Crystal & Method & V/N [Å³/atom] & lab value \\
\hline
zinc-blende AlN & GGA-PBE & 10.7 & AlN (P63mc): volume = 10.43 Å³/atom (diffraction) \\